| compound | symmetry | case | lab value | method | remark | result |
|---|---|---|---|---|---|---|
| PdSi2P3 | Imm2 | C substituting for P (next to 2 Pd and 2 Si), 1 in 15 | - | WC | doubtful: the average over energy may be far from the value at the Fermi level itself, and can even change the other way | density of states N(E) averaged over approximately E_F ± 0.4 eV 0.225 states/eV per atom |
| Hf5TaC6 | - | (010) thin film, around 15 Å thick, {110} surface in the parent cubic setting, substitutional B on the outermost C sites | - | r2SCAN | - | density of states N(E) averaged over approximately E_F ± 0.2 eV 0.308 states/eV per atom |
| Nb2Ge | No. 140 | neutral vacancy on the Ge sublattice (V_{Ge}), supercell size: 24 atoms | - | HSE06 | - | density of states N(E) averaged over approximately E_F ± 0.4 eV 0.605 states/eV per atom |
| Pd2AgSb | Fm-3m | (110) surface, 11.4 Å film | - | HSE06 | - | density of states N(E) averaged over approximately E_F ± 0.2 eV 0.379 states/eV per atom |
| (0 1 0)-oriented VAlO3 surface | No. 11 | film thickness 12.2 Å | - | r2SCAN | not the ground state | CBM depth below vacuum 3.57 eV |
| Fe5Co3PdNi | No. 99 | - | - | vdW-DF | - | density of states N(E) averaged over approximately E_F ± 0.2 eV 0.818 states/eV per atom; spin polarization around the Fermi energy -65.02 %; largest on-site spin moment 2.780 μ_B |
| Ca3Al2Si2 | No. 71 | - | - | HSE06 | doubtful: it includes the strain energy of another functional's geometry | ΔE_f -0.45 eV/atom |
| (1 0 0)-oriented Cu5In surface | No. 65 | film thickness 5.7 Å | - | vdW-DF-C09 | - | workfunction 4.38 eV |
| Cd5HgS3Se3 | No. 156 | neutral vacancy on the Se sublattice (V_{Se}) (next to 1 Cd and 3 Hg), relative to the pure elements, supercell of 48 atoms | - | PET-OMAD-S (machine-learned potential) | - | E_f 1.76 eV |
| (0 0 1)-oriented ZrBi surface | No. 129 | film thickness 12.5 Å | - | PBEsol | - | surface energy per unit area 0.32 J/m^2 |
| FrNa2P | Pmmn | neutral Fr vacancy, 32-atom cell, from the pure elements | - | HSE06 | doubtful: it includes the strain energy of another functional's geometry | E_f 1.56 eV |
| (11-20)-oriented CaZnGe surface | No. 194 | film thickness 8.5 Å | - | HSE12 | - | calculated VBM–CBM gap 0.75 eV |
| Ru5Rh7 | No. 10 | - | - | HISS | - | density of states N(E) averaged over approximately E_F ± 0.4 eV 0.708 states/eV per atom |
| BaLaAgS3 | No. 63 | Sb substitutional on S (Sb_{S}) (5-fold site), 1 of 18 replaced | - | B3PW91 | - | total magnetic moment per cell 1 μ_B; largest on-site spin moment 0.435 μ_B |
| HfCr3 | No. 12 | Ti substitutional on Hf (Ti_{Hf}) (16-fold site), 1 of 9 replaced | - | r2SCAN | - | ΔE_sub 0.02 eV |
| ScAu | - | (110) thin film, approx. thickness 14 Å, Mn instead of the outermost Sc | - | MS-PBEl | - | density of states N(E) averaged over approximately E_F ± 0.2 eV 0.518 states/eV per atom; spin polarization around the Fermi energy -5.87 %; largest on-site spin moment 4.342 μ_B |
| In5AlN5As | No. 1 | Cd substitutional on In (Cd_{In}) (site 3 of 5), 1 of 10 replaced | - | r2SCAN | - | unit-cell edge length a 3.462 Å; unit-cell parameter b 6.333 Å; cell length c 9.568 Å; average distance from the dopant site to its 4 nearest neighbors 2.317 Å; relative change in volume per atom -0.322 % |
| Li4Mg2Sn2SeS7 | No. 1 | - | - | r2SCAN | - | average volume per atom 22.7 Å3/atom |
| (1 0 0)-oriented CaMnRhP2 surface | No. 119 | film thickness 7.9 Å | - | PBEsol | doubtful | density of states N(E) averaged over approximately E_F ± 0.2 eV 0.704 states/eV per atom; spin polarization around the Fermi energy -8.46 %; largest on-site spin moment 2.396 μ_B |
| Y4ZnGa3 | No. 25 | Li substitutional on Ga (Li_{Ga}) (site 3 of 3), 1 of 12 replaced | - | PBEsol | - | density of states N(E) averaged over approximately E_F ± 0.4 eV 1.030 states/eV per atom |
| Pb2SSe | No. 69 | - | PbS0.5Se0.5 (alloy, Fm-3m): band gap = 0.33 eV (300 K) | HSE06 | - | calculated VBM–CBM gap 0.83 eV |
| (1 0 0)-oriented InBiO4 surface | No. 65 | film thickness 10.2 Å | - | WC | doubtful: it includes the strain energy of another functional's geometry | surface energy per unit area 1.31 J/m^2 |
| ZrTi2GeO8 | No. 8 | - | - | HSE06 | - | calculated largest E_g near the Fermi energy 4.128 eV; calculated HOMO-LUMO energy gap ΔE_HL 4.128 eV |
| Cu2SnBi | P-3m1 | - | - | PBEsol | - | lowest zone-centre optic mode frequency (negative when imaginary) 58.31 1/cm |
| Pb4SSe3 | No. 44 | neutral Pb-on-Se antisite defect (Pb_{Se}) (site 2 of 2), relative to the pure elements, supercell of 32 atoms | - | r2SCAN | doubtful: it includes the strain energy of another functional's geometry | E_f 3.16 eV |
| HfZrTi2Si8 | Pm | neutral Ti vacancy (site 2 of 2), 24-atom cell | - | r2SCAN | - | density of states N(E) averaged over approximately E_F ± 0.4 eV 0.279 states/eV per atom |
| Cr3Si | No. 223 | Ir substitutional on Cr (Ir_{Cr}), 1 of 24 replaced | - | PBEsol | - | ΔE_sub 0.65 eV |
| Hf2ZrAl | P4/mmm | - | - | r²SCAN+SOC | - | density of states N(E) averaged over approximately E_F ± 0.4 eV 0.785 states/eV per atom |
| (1 0 0)-oriented Ti2Ta2Zn surface | No. 69 | film thickness 3.5 Å | - | MACE-MPA-0 (machine-learned potential) | - | surface energy per unit area 1.88 J/m^2 |
| (0 1 0)-oriented La3In2 surface | No. 71 | film thickness 11.1 Å | - | HSE06 | - | workfunction 4.06 eV |
| Sr2Pd4ZnP3 | No. 21 | Au substitutional on Pd (Au_{Pd}) (site 1 of 3), 1 of 12 replaced | - | OFR2 | - | density of states N(E) averaged over approximately E_F ± 0.4 eV 0.464 states/eV per atom |
| V2CuAl | P4/mmm | neutral Al-on-Cu antisite, 32-atom cell | - | r²SCAN+D3(BJ)-ATM | - | density of states N(E) averaged over approximately E_F ± 0.4 eV 0.699 states/eV per atom |